According to SOGGA, a neutral Ti vacancy (8-fold site) in hexagonal Ti$_5$Pt$_3$ (P6$_3$/mcm) (32-atom supercell, Ti-rich conditions) (remark: doubtful: it includes the strain energy of another functional's geometry) has a formation enthalpy of 2.1 eV.

According to PBEsol, Ga substituting for Au in Sr2CoAuN (P4/mmm) (1 in 6) has a mean density of states in a window of roughly ±0.4 eV centred on E$_F$ of 0.466 states/eV per atom.

According to PBEsol, the (11-20) face of trigonal BaRuPtO$_6$ (P312) (7.9 Å thick) has a vacuum work function of 5.5 eV.

At the GAM level, the (100) face of tetragonal U$_2$Co$_2$Al (P4/mbm) (10.5 Å thick) (remark: doubtful) shows a net magnetic moment μ of 0.7 μB per atom.

According to r²SCAN, orthorhombic Ti$_2$Ru$_3$RhAl$_2$ (Pmm2) has a unit-cell parameter a of 3.041 Å, a unit cell dimension b of 4.268 Å and a lattice parameter c of 8.536 Å.

At the BLYP+U+SOC level, intermetallic DyAu2Al2(100) (P4/nmm) (4.3 Å thick film) shows a vacuum work function of 3.6 eV.

According to r²SCAN, the (110) face of cubic HfPtCuIn (F-43m) (9.1 Å thick) has a vacuum work function of 4.3 eV.

At the r2SCAN+D3(BJ) level, a free-standing 2D crystal of rhombohedral VSe$_2$H (R3m) (5-layer-thick film) shows a calculated VBM–CBM gap of 1.0 eV.

At the optPBE-vdW level, monoclinic Cd$_5$HgS$_3$TeSe$_2$ (Cm) (remark: doubtful: it includes the strain energy of another functional's geometry) shows an enthalpy of mixing ΔH$_{mix}$ from the Cm end members Cd$_5$HgS$_3$Te$_3$ and Cd$_5$HgS$_3$Se$_3$ of 8.596 meV/atom.

According to LDA, Ni substituting for Cu (site 2 of 2) in monoclinic Cu$_2$SnS$_3$ (Cc) (substitution level 1/12) (remark: doubtful) has a total spin moment per cell of 0.000 μB and a maximum site-projected spin moment of 0.000 μB.

At the sX-LDA level, the (100) surface of CsCdInP2 (C2/m) (6.8 Å film) shows an ionisation energy of 3.8 eV.

At the r²SCAN level, the (100) face of tetragonal Ti$_6$RuFe (I4/mmm) (10.6 Å thick) shows an E$_{surf}$ of 2.1 J m-2.

At the r²SCAN level, In substituting for Ag in tetragonal Co$_4$AgAl$_5$ (P4/mmm) (substitution level 1/4) shows a mean density of states in a window of roughly ±0.4 eV centred on E$_F$ of 0.414 states/eV per atom.

At the PBEsol level, neutral interstitial Ba in trigonal BaInTeO$_6$ (P312) (calculated in a cell of 27 atoms) shows a mean density of states in a window of roughly ±0.4 eV centred on E$_F$ of 0.600 states/eV per atom.

At the PBEsol level, a neutral Mg vacancy in tetragonal MgMoPd$_6$ (P4/mmm) (calculated in a cell of 32 atoms) shows a mean density of states in a window of roughly ±0.4 eV centred on E$_F$ of 0.701 states/eV per atom.

According to MGGAC, Cu substituting for Co in monoclinic Fe$_6$Co$_2$PdNi$_3$ (P2/m) (substitution level 1/4) has a mean density of states in a window of roughly ±0.4 eV centred on E$_F$ of 0.694 states/eV per atom, a near-E$_F$ spin polarization of -60.83 %, a total spin moment per cell of 44.06 μB and a maximum site-projected spin moment of 2.981 μB.

At the optB88-vdW level, the (10-10) face of hexagonal Mg$_3$Y$_3$CuSi$_2$ (P-62m) (18.5 Å thick) (remark: doubtful: it includes the strain energy of another functional's geometry) shows an E$_{surf}$ of 1.4 J m-2.

According to HSE12s, the (001) face of monoclinic Ba$_2$Ca$_3$Ag$_2$ (C2/m) (8.8 Å thick) has a mean density of states in a window of roughly ±0.2 eV centred on E$_F$ of 0.724 states/eV per atom.

According to SCAN+rVV10, monoclinic Mn$_3$Co$_2$ (C2/m) has a calculated VBM–CBM gap of 0.0 eV.

At the PBEsol level, Y substituting for U in hexagonal UReB$_3$ (P6$_3$/mmc) (substitution level 1/6) shows a mean density of states in a window of roughly ±0.4 eV centred on E$_F$ of 0.518 states/eV per atom.

According to HSE06, neutral W on the Se site in hexagonal W$_3$MoS$_6$Se$_2$ (P-6m2) (calculated in a cell of 36 atoms) (remark: doubtful: the run may have ended in a false, metastable or unconverged electronic or spin state) has a calculated highest occupied to lowest unoccupied eigenvalue gap of 0.000 eV, a total spin moment per cell of 0.500 μB and a maximum site-projected spin moment of 0.189 μB.

In the lab, TiO2 (P42/mnm) shows a volume of 10.41 Å³/atom (diffraction). At the CHGNet 0.3.0 (machine-learned potential) level, columbite TiO$_2$ shows a V/N of 11 Å^3/atom.

At the PBEsol level, Cu substituting for Pt (site 3 of 5) in tetragonal RuPt$_{12}$Pd$_3$ (P4/mmm) (substitution level 1/24) shows a mean density of states in a window of roughly ±0.4 eV centred on E$_F$ of 1.418 states/eV per atom.

According to HSE06, orthorhombic Ag$_7$Cu (Cmmm) (remark: doubtful: it includes the strain energy of another functional's geometry) has a ΔE$_f$ of 0.0 eV/atom.

According to optB88-vdW, Bi substituting for Te (site 2 of 2) in orthorhombic Ba$_4$SeTe$_3$ (Pmmm) (substitution level 1/12) has a total spin moment per cell of 1 μB and a maximum site-projected spin moment of 0.529 μB.

According to r2SCAN+SOC, a neutral N vacancy (site 3 of 5) in Hf3Nb4C2N5 (Cm) (42-atom cell) has a mean density of states in a window of roughly ±0.4 eV centred on E$_F$ of 0.324 states/eV per atom.

At the PBEsol level, a neutral interstitial H atom in tetragonal Mg$_8$LaZn$_4$ (I4/mmm) (calculated in a cell of 52 atoms) (remark: doubtful) shows a mean density of states in a window of roughly ±0.4 eV centred on E$_F$ of 0.334 states/eV per atom.

According to rMS-RPBEl, a film with its surfaces parallel to the (100) planes of Ta$_4$Ga$_2$C (≈7-Å-thick layer with the outermost Ta substituted by Ti, indices in the ordered crystal's lattice basis) has a mean density of states in a window of roughly ±0.2 eV centred on E$_F$ of 0.683 states/eV per atom.

At the r2SCAN+rVV10 level, the (110) face of orthorhombic Ag$_2$CdSiS$_2$Se$_2$ (Fmm2) (14.1 Å thick) shows a CBM depth below vacuum of 5.1 eV.

At the HSE06+D3 level, a free-standing 2D crystal of orthorhombic NaH$_3$O$_2$ (Pbca) (2-layer-thick film) shows a thickness excluding van der Waals radii of 10.72 Å and a mean layer spacing of 5.710 Å.

At the MACE-MPA-0 (machine-learned potential) level, orthorhombic Zr$_2$Ti$_3$Al$_3$ (F222) shows a V/N of 18 Å^3/atom.

At the PBEsol level, a film with its surfaces parallel to the (101) planes of Sc$_2$O (ca. 12 Å thick, outermost scandium exchanged for gallium) shows a ⟨d$_{NN}$⟩ of 2.104 Å, a thickness excluding van der Waals radii of 10.73 Å and a substituent–host NN distance in the slab of 2.245 Å.